crystal; space group; system; method; result; experimental value
InAlAsSb; R3m; -; GGA-PBE; "cell parameter a 4.397 Å; unit cell dimension c 21.44 Å"; -
triclinic AlGa2O6Sc; P1; -; GGA-PBEsol; "cell parameter a 6.159 Å; lattice parameter b 6.330 Å; unit cell dimension c 6.652 Å; density 4.733 g/cm^3; ⟨d_NN⟩ 1.856 Å; average distance from Al to its 4 nearest neighbors 1.840 Å"; -
trigonal Ge3Si8Sn; P3m1; Si-site P (P_Si) (site 4 of 8), 1/24 substitution; GGA-PBE; "cell parameter a 3.995 Å; unit cell dimension c 19.43 Å; mean distance between the dopant and its 4 nearest neighbours 2.389 Å; relative variation of the volume per atom -0.148 %"; -
rhombohedral BiGa2P; R3m; -; GGA-PBE; "cell parameter a 4.209 Å; unit cell dimension c 20.99 Å; density 5.869 g/cm^3; ⟨d_NN⟩ 2.491 Å; minimum interatomic distance 2.378 Å"; -
monoclinic Nb2SSe7W2; Pm; -; PBE+D3(BJ); "cell parameter a 5.766 Å; lattice parameter b 3.330 Å; unit cell dimension c 12.61 Å"; -
cubic Cd4SSe3; Pm-3m; Cd-site In (In_Cd) (next to 6 Se), doped with 6.25% indium; r²SCAN; "cell parameter a 5.642 Å; mean distance between the dopant and its 6 nearest neighbours 2.777 Å; relative variation of the volume per atom 0.288 %"; -
rhombohedral AsGa5Sb4; R3m; Sb-site Te (Te_Sb) (site 1 of 4), doped with 25% tellurium; GGA-PBEsol; "cell parameter a 4.328 Å; unit cell dimension c 52.34 Å; mean distance between the dopant and its 4 nearest neighbours 2.717 Å; relative variation of the volume per atom 3.470 %"; -
MoReS2Te2; Imm2; Br substituting for Te (next to 1 Mo and 2 Re), 1 in 8; r²SCAN; "cell parameter a 6.962 Å; lattice parameter b 7.371 Å; unit cell dimension c 10.31 Å; mean distance between the dopant and its 3 nearest neighbours 2.796 Å; relative variation of the volume per atom -0.646 %"; -
orthorhombic NiRuSiSn; Pmn2_1; -; GGA-PBE; "cell parameter a 3.682 Å; lattice parameter b 6.276 Å; unit cell dimension c 5.525 Å; density 7.975 g/cm^3; ⟨d_NN⟩ 2.414 Å; minimum interatomic distance 2.292 Å"; -
O'3-sodium nickelate; C2/m; -; r²SCAN; "cell parameter a 5.325 Å; lattice parameter b 2.828 Å; unit cell dimension c 5.537 Å; density 4.843 g/cm^3; ⟨d_NN⟩ 2.001 Å; β (conventional cell) 110.8 degrees"; a = 5.321, b = 2.844, c = 5.582 Å (powder diffraction, on the paper's own axes), density 4.72 g/cm³ (monoclinic low-temperature form)
monoclinic Ge2N4Sn; Pm; -; r²SCAN; "cell parameter a 8.194 Å; lattice parameter b 3.193 Å; unit cell dimension c 8.262 Å; density 5.580 g/cm^3; ⟨d_NN⟩ 1.875 Å; β (conventional cell) 118.2 degrees"; -
Hf2Nb2Mo2C5; Cm; W substituting for Mo (site 2 of 2), 25% W; GGA-PBEsol; "cell parameter a 5.504 Å; lattice parameter b 9.319 Å; unit cell dimension c 5.497 Å; mean distance between the dopant and its 5 nearest neighbours 2.161 Å; relative variation of the volume per atom -0.086 %"; -